{"compound": "SnPt2S4Se2", "space_group": "P3m1", "method": "rVV10", "remark": "doubtful: the gap is so narrow that the bands may be inverted", "conduction-band effective mass [m0]": 0.50}
{"compound": "cubic perovskite LiTaO3", "method": "PBEsol", "average volume per atom [Å^3/atom]": 12.1, "experiment": "LiTaO3 (R3c): volume 10.57 Å³/atom (293 K, diffraction)"}
{"compound": "Ti4RhCu", "space_group": "P4/mmm", "method": "r2SCAN", "300 K lattice-scattering resistivity in the basal plane [μΩ cm]": 18.26, "ρ_ph(300 K) along c [μΩ cm]": 51.86, "electron-phonon interaction constant lambda": 0.230, "conduction-electron mean free path at 300 K [nm]": 8.384}
{"compound": "ordered Ti0.5Hf0.5B", "space_group": "Amm2", "method": "PBEsol", "D(E) averaged from about 0.2 eV below to about 0.2 eV above E_F [states/eV per atom]": 0.578, "mean carrier speed at the Fermi energy [10⁵ m/s]": 3.630, "Voigt–Reuss–Hill shear modulus [GPa]": 177.5, "Young's modulus (Voigt–Reuss–Hill average) [GPa]": 414.4, "free-carrier plasma energy averaged over all directions [eV]": 4.621, "ρ × λ (directional average) [10⁻¹⁶ Ω m²]": 10.36}
{"compound": "BAl3P3As", "space_group": "P3m1", "method": "r2SCAN+D3(BJ)", "computed E_g^dir [eV]": 0.782}
{"compound": "LaCuOS", "space_group": "P4/nmm", "system": "at 5 GPa", "method": "DD-RSH-CAM", "computed E_g^dir [eV]": 3.459, "experiment": "LaCuOS (ZrCuSiAs type, P4/nmm) at ambient pressure: band gap 3.1 eV (direct)"}
{"compound": "ordered Cd0.6Hg0.4S", "space_group": "R3m", "method": "HSE06", "remark": "without LO-TO splitting", "highest Γ-point phonon frequency [1/cm]": 294}
{"compound": "Ga4AlBP6", "space_group": "P3m1", "method": "PET-MAD-S 1.6 (machine-learned potential)", "Voigt–Reuss–Hill shear modulus [GPa]": 55.35, "Young's modulus (Voigt–Reuss–Hill average) [GPa]": 137.3, "second-order elastic constant C11 [GPa]": 165.0, "second-order elastic constant C12 [GPa]": 51.60, "second-order elastic constant C13 [GPa]": 41.52, "second-order elastic constant C33 [GPa]": 194.3}
{"compound": "Zr2SiGeO8", "space_group": "I-4m2", "method": "rigid-ion Morse (force field)", "average volume per atom [Å^3/atom]": 11.4}
{"compound": "K2Li2Cd2Se3S", "space_group": "C2", "method": "r2SCAN", "lowest optical phonon frequency at Γ (imaginary shown as negative) [1/cm]": 48.99, "ε_∞ (isotropic average)": 4.520, "mean long-wavelength refractive index": 2.126}
{"compound": "Al6PAs3Sb2", "space_group": "P-4m2", "method": "PET-OMat-S (machine-learned potential)", "average volume per atom [Å^3/atom]": 25.1}
{"compound": "ordered In0.2Al0.8P", "space_group": "Imm2", "system": "under +4.5% shear between [100] and [001]", "method": "PBEsol", "lowest optical phonon frequency at Γ (imaginary shown as negative) [1/cm]": 71.52, "ε_∞ (isotropic average)": 8.821, "mean long-wavelength refractive index": 2.970}
{"compound": "Na2SnTeO6", "space_group": "R3", "method": "HSE06", "computed E_g^dir [eV]": 4.538}
{"compound": "ordered Hg0.5Zn0.5S", "space_group": "P3m1", "method": "PBEsol", "Voigt–Reuss–Hill shear modulus [GPa]": 22.02, "Young's modulus (Voigt–Reuss–Hill average) [GPa]": 59.47, "second-order elastic constant C11 [GPa]": 90.19, "second-order elastic constant C12 [GPa]": 49.82, "second-order elastic constant C13 [GPa]": 48.59}
{"compound": "CsKBiF6", "space_group": "P3m1", "method": "PBEsol", "formation energy [eV/atom]": -2.44}
{"compound": "KNaCdSe2", "space_group": "I-4m2", "method": "LDA", "average volume per atom [Å^3/atom]": 25.5}